Calculated properties

We ran HSE on NbZrN$_2$ in P6$_3$/mmc, #194 and found that its calculated band-gap energy is 0.00 eV.
We ran HSE on Pb2O3 in P21/c and found that its calculated band-gap energy is 2.02 eV.
We ran HSE on La$_8$Sr$_2$Si$_5$CO$_{26}$ in P1, #1 and found that its calculated band-gap energy is 6.50 eV.
When Ta$_3$YN$_6$ in P2$_1$/m, #11 is calculated with HSEsol, the calculated band-gap energy is 1.25 eV.
When Nb$_3$Bi$_2$S$_6$ in P6$_3$/mcm, #193 is calculated with HSE06 with spin-orbit coupling, the calculated band-gap energy is 0.00 eV.
When SnHgAg$_2$S$_4$ in I-42m, #121 is calculated with HSE06+D3, the calculated band-gap energy is 1.05 eV. When SnHgAg2S4 (orthorhombic) is measured, the band gap is 1.45 eV (77 K).
We ran r²SCAN on luzonite-type InGa3P4 in P-43m and found that its calculated band-gap energy is 1.59 eV.
When Rb$_2$CsSb$_2$Cl$_9$ in P-3m1, #164 is calculated with HSE, the calculated band-gap energy is 2.81 eV.
When La$_3$BaSe$_4$ in P6$_3$/mmc, #194 is calculated with HSE, the calculated band-gap energy is 0.00 eV.
We ran optB86b-vdW on As2Te2S in R-3m and found that its calculated band-gap energy is 0.52 eV.
We ran HSE on LTT CoLa$_2$O$_4$ and found that its calculated band-gap energy is 3.27 eV.
When Bi$_3$SmO$_6$ in P2$_1$/c, #14 is calculated with HSE (remark: 4f levels left out), the calculated band-gap energy is 3.40 eV.
When Hg3Cd8MnTe12 in P1 is calculated with r2SCAN+rVV10, the calculated band-gap energy is 0.83 eV.
We ran HSE on Zr$_3$Te$_2$S$_4$ in C2/m, #12 and found that its calculated band-gap energy is 0.47 eV.
When Ca2Bi10O17 in P1 is calculated with DD-r2SCANH with spin-orbit coupling, the calculated band-gap energy is 3.79 eV.
We ran r2SCAN+rVV10 on HgZn2Te2S in Cmc21 and found that its calculated band-gap energy is 1.10 eV.
When RbBiSiS4 in P21/c is calculated with DD-r2SCANH with spin-orbit coupling, the calculated band-gap energy is 2.82 eV.
We ran r2SCANh on ordered CuGe$_{0.875}$Si$_{0.125}$ON in Cm, #8 and found that its calculated band-gap energy is 2.18 eV.
We ran GW (G0W0 from HSE06) on AgIn2SbTe2 in I-4m2 (start: HSE06) and found that its calculated band-gap energy is 0.63 eV.
When IrCaNaH$_6$ in F-43m, #216 is calculated with HSE, the calculated band-gap energy is 4.82 eV.
We ran r2SCANh on Ga$_2$AgAsSe$_2$ in I-4m2, #119 and found that its calculated band-gap energy is 0.92 eV.
When BeZnO$_2$ in I-42d, #122 is calculated with DD-r2SCANH with spin-orbit coupling, the calculated band-gap energy is 6.07 eV.
When CdZn3Se4 in P-43m is calculated with HSE, the calculated band-gap energy is 2.15 eV. Experimentally, CdZn3Se4 (alloy, F-43m) has a band gap of 2.46 eV (film, 15 K, photoluminescence).
When Ba3CaTa2O9 in P-3m1 is calculated with HSE, the calculated band-gap energy is 4.89 eV.